Calculated properties

crystal & symmetry & theory & cell volume per atom [A^3/atom] & measured \\
\hline
Cd$_4$ZnHgSSe$_5$ & P1, #1 & DFT (r2SCAN) & 27.3 & - \\
3R-silver indium oxide & - & PET-OMat-S (machine-learned potential) & 15.4 & volume 14.63 Å³/atom (diffraction) \\